| compound | symmetry | theory | remark | maximum zone-center phonon frequency (no LO-TO splitting) [cm^-1] | experiment |
|---|---|---|---|---|---|
| Sr3SnS4 | Pmmm | r2SCAN+rVV10 | has imaginary modes; without LO-TO splitting | 252 | - |
| rhombohedral LaCuO$_{3}$ | - | r2SCAN | without LO-TO splitting | 599 | - |
| MoSBr | F-43m | r2SCAN | without LO-TO splitting | 466 | - |
| Na$_{3}$Fe$_{2}$S$_{4}$ | Pnma | r2SCAN | without LO-TO splitting | 382 | - |
| AgBiCr$_{2}$O$_{8}$ | I-4 | r2SCAN | has imaginary modes; without LO-TO splitting | 871 | - |
| Ti$_{3}$Ni$_{4}$ | R-3 | r2SCAN | has imaginary modes; without LO-TO splitting | 290 | - |
| pseudocubic cadmium indium selenide | - | r2SCAN+rVV10 | without LO-TO splitting | 215 | - |
| pyrochlore Lu2Ti2O7 | Fd-3m | r2SCAN | has imaginary modes; without LO-TO splitting | 802 | - |
| double perovskite Ba$_{2}$MgMoO$_{6}$ | - | r2SCAN | without LO-TO splitting | 779 | highest zone-centre phonon = 779 cm⁻¹ (powder, Raman) |
| SrLaAuO3 | Cmcm | r2SCAN | has imaginary modes; without LO-TO splitting | 639 | - |
| ordered CaHf$_{0.5}$Ti$_{0.5}$N$_{2}$ | P2/m | r2SCAN | has imaginary modes; without LO-TO splitting | 674 | - |
| BaAg2Se2 | Pnma | r2SCAN+rVV10 | without LO-TO splitting | 191 | - |